Calculated properties

formula, symmetry, theory, remark, computed band gap [eV], experiment
Li2MgSnSe4, Pmn21, HSE06, -, 2.64, "band gap 2.62 eV (orthorhombic diamond-like, powder, 300 K, UV-vis-NIR diffuse reflectance)"
Ag15MgCd8AlGe7Se32, P1, HSEsol, -, 0.89, -
CsTi₉Nb₆N₁₈, No. 162, r2SCAN, -, 0.00, -
LiCaMgAl₂SbTe₄, No. 1, r2SCAN+rVV10, -, 2.38, -
Hg3In2As4Se12, P-42c, HSE06, -, 2.27, -
PbF₃, No. 11, HSE06+D3, -, 3.39, -
Mg₅Bi₂Se₂, No. 122, HSE06, -, 1.17, -
KAlGe2P4, I-4m2, HSE06, -, 0.00, -
CsYSiS4, P212121, HSE06, -, 3.95, CsYSiS4 (orthorhombic): band gap 3.8 eV
HfGeO₄ (hafnium germanate), No. 13, r2SCAN, -, 4.67, -
Ba₂AgAsS, No. 194, r2SCAN+rVV10, -, 0.62, -
orthorhombic yttrium tungstate, -, DD-r2SCANH with spin-orbit coupling, -, 8.40, -
GdCuGe₂₄Si₃₂P₅H, No. 1, HSE06, -, 0.57, -
ThTe3, Cmcm, r2SCAN+D4, -, 0.00, -
PrPaO₄, No. 57, HSE06, 4f levels left out, 4.59, -
BiScO₂, No. 166, r2SCAN, -, 0.00, -
YbHf₇O₆N₆, No. 205, r2SCAN, -, 0.10, -
Na3C26(BH4)2, P1, HSE06, -, 0.00, -
Mg₃Zn₂O₅, No. 166, HSE06, -, 4.75, -
Na₄Pt₄Cu₃Ag, No. 12, r2SCAN, -, 0.00, -
AlMoO4, C2/m, HSE06, -, 2.17, -
Ba₄Sc₃TcO₁₂, No. 166, r2SCAN, -, 0.67, -
Ni₅Pt₃, No. 156, PBEsol, -, 0.00, -
Li₂₃Zr₁₂N₂₃, No. 146, r2SCAN, -, 1.40, -
NiTh₂S₄, No. 4, r2SCANh, -, 1.65, -
LiInO₂ (lithium indium oxide), No. 12, HSE06, -, 3.45, "LiInO2 (I41/amd): optical gap 4.0 eV (from a Tauc plot, at an unstated temperature, by diffuse reflectance, on a powder)"
Dy₁₂TiSi₁₁O₄₁, No. 8, DD-r2SCANH, 4f levels left out, 6.62, -
Ta₄Pt₂C₃, No. 164, r2SCAN, -, 0.00, -
Mg₃Cd₃Te₂Se₄, No. 115, G0W0 with spin-orbit coupling, -, 2.40, -
Ba₂Sr₂GeTe₂, No. 43, HSE06, -, 1.27, -
Sr₃Ag₂S₄, No. 166, DD-r2SCANH with spin-orbit coupling, -, 3.29, -
Cu₂₃Au₇Tl₂, No. 139, r2SCAN, -, 0.00, -